Computed values

Q: What does PBE+D3 give for V_Si[0] (site 3 of 4) in ordered Sn0.2Si0.8C (P3m1) (30-atom supercell, elemental reference states) (remark: doubtful: it includes the strain energy of another functional's geometry)?
A: The formation enthalpy is 7.39 eV.

Task: estimate the DFT-PBEsol result for As_Se in CaY2Te2Se2 (P2/m) (substitution level 1/8).
Answer: cell parameter a 7.107 Å, unit-cell parameter b 4.275 Å, lattice parameter c 7.235 Å, mean dopant–neighbour distance over the 4 closest atoms 2.849 Å and per-atom volume change ΔV/V_0 0.273 %

Q: What does DFT-PBE give for Hf5Al2C3 (R-3m)?
A: The cell parameter a is 3.283 Å and the lattice parameter c is 51.13 Å.

Task: estimate the PBE+D3(BJ) result for trigonal tellurium (P3221) (biaxially strained by +1% in the (0001) plane) (remark: doubtful: the k-mesh, or the interpolation on it, may be too coarse).
Answer: lattice parameter c 6.010 Å
Experimentally, unstrained Te (P3221) has a = 4.456, c = 5.928 Å (293 K, selected value from a critical compilation).

Task: estimate the PET-MAD-S 1.6 (machine-learned potential) result for the (11-20) surface of wurtzite InN (P63mc) (5.3 Å film).
Answer: surface formation energy 1.53 J/m2

Task: estimate the DFT (LDA) result for Pt_Ir in A15 Mo3Ir (doped with 12.5% platinum).
Answer: D(E) averaged from about 0.4 eV below to about 0.4 eV above E_F 1.097 states/eV per atom

Q: What does DFT (LDA) give for rocksalt zirconium(III) nitride (001) (Fm-3m) (6.9-Å-thick slab)?
A: The WF is 2.66 eV.
Experiment gives ZrN (Fm-3m) a work function of 3.9 eV.

Q: What does HSE06+D4 give for the (11-20) surface of Ga2In3As5 (R3m) (6.3 Å film)?
A: The IP is 5.34 eV.